Computed values

InTi₄SiC₂ (P-6m2, #187) by vdW-DF-C09 => electronic DOS in a window of about ±0.2 eV centered on the Fermi energy 0.402 states/eV per atom
Cr₂Se₃ (R-3c, #167) by PBEsol => V/N 19.1 Å³ per atom; vs experimental value: Cr2Se3 (R-3): volume = 19.49 Å³/atom (diffraction)
InAgZr₂ (P4/mmm, #123) by r2SCAN => resistivity ρ at 300 K 31.5 μΩ cm
Zn2SSe (P3m1) by PBEsol+U => V/N 20.3 Å³ per atom
AgInAu₂Sr₂ (P1, #1) by HISS => V/N 26.4 Å³ per atom
Ru₃Nb (P6₃/mmc, #194) by PBEsol => calculated density 11.50 g/cm³, average nearest-neighbour interatomic distance 2.689 Å, unit cell dimension a 5.514 Å, c-axis lattice parameter 4.342 Å, average Nb-site bond length (12 nearest neighbors) 2.728 Å
2H-WS2 (P63/mmc), +3.38% shear strain between [11-20] and [0001] by HSE06+D3 => average nearest-neighbour interatomic distance 2.390 Å, min. S–1NN distance 2.390 Å, longest S–neighbour distance in the first coordination sphere 2.392 Å
zinc blende CdS (F-43m, #216) by PET-OMAD-S (machine-learned potential) => κ_l,avg (300 K) 16.62 W m-1 K-1, directionally averaged lattice thermal conductivity at 300 K without isotope scattering 17.52 W m-1 K-1; vs experimental value: CdS (P63mc): thermal conductivity = 16 W/(m K) (300 K)